First-principles data

compound  symmetry  case  experimental value  functional  V/N [Å3/atom]
W₂NiPt  Pmm2  under 2 GPa pressure  -  r2SCAN+SOC  14
MnPt₃Ni₁₂  P4/mmm  -  -  hybrid DFT (HSE06)  12
FeCoGa  P3m1  -  -  DFT-PBEsol  11
TaIr2  Fd-3m  -  -  DFT-PBEsol  16
InGa₂Al₃N₆  P3m1  biaxially strained by -2.25% in the (0001) plane  -  SevenNet-0 (machine-learned potential)  11
LiCdInTe₂Se  P1  P1 ordering, 50% unlike pairs  -  hybrid DFT (HSE06)  32
W₃Ru₃AgAl  Pmm2  -  -  PET-MAD-S 1.6 (machine-learned potential)  15
MgCd₂SSe₂  P3m1  -  -  DFT (r2SCAN)  21
MnTe2  R-3m  -  MnTe2 (Pa-3): volume 27.89 Å³/atom (diffraction)  rev-vdW-DF2  25
cubic zinc dioxide  -  uniaxial [110] strain of +1%  -  DFT-PBEsol  10
copper thiogallate  Ima2  -  CuGaS2 (I-42d): volume 18.75 Å³/atom (diffraction)  SevenNet-0 (machine-learned potential)  19
BaFeCoP2  I-4m2  -  -  SevenNet-l3i5 (machine-learned potential)  18
MgSc₂Fe  P4/mmm  -  -  hybrid DFT (HSE06)  19
Y₃P₂Bi  P3̄m1  under 4 GPa pressure  -  SevenNet-0 (machine-learned potential)  24
Pd₄CuAgSn₂  P4/nmm  -  -  DFT-PBEsol  16
C₂H₆S₂  P2₁2₁2₁  -  -  r2SCAN+D3(BJ)  11
LaScAl₂O₆  P4/mmm  -  -  DFT (r2SCAN)  10
Ba3SnF2  Cmcm  at 1 GPa  -  DFT-PBEsol  31
In₂GaAlN₄  Imm2  biaxially strained by -1% in the (001) plane  -  hybrid DFT (HSE06)  13
CsCuF₆  R3̄  biaxially strained by +1.5% in the (101̄0) plane  -  DFT (r2SCAN)  17
AgMnTiS₄  Imma  biaxially strained by -3% in the (001) plane  -  MACE-MPA-0 (machine-learned potential)  19
ScAl₂Ga₂N₅  I4̄m2  -  -  hybrid DFT (HSE06)  12
AlPTe₂Se₂  P1  -  -  DFT-PBEsol  28
In₄Ga₃AlP₈  P4̄m2  -  -  DFT-PBEsol  23
Pd3CuO  Pm-3m  -  -  BEEF-vdW  15
Nb2RuPd3Si4  P-4m2  at 15 GPa  -  DFT (LDA)  14
IrCo₆Ag₅  Cmmm  -  -  SevenNet-l3i5 (machine-learned potential)  14
Sc₄CSeS₂  P1̄  biaxially strained by -1.2% in the (001) plane  -  PET-OMat-S (machine-learned potential)  17
Be₄OsGe  F4̄3m  -  -  optPBE-vdW  10
Sr₂AuO₂I  R3̄m  -  -  DFT-PBEsol  24
TaMoNiAl  F4̄3m  uniaxial [001] strain of -0.75%  -  SOGGA  14
Zr2Ti2CN3  R3m  +1.2% uniaxial strain along [0001]  -  CHGNet 0.3.0 (machine-learned potential)  11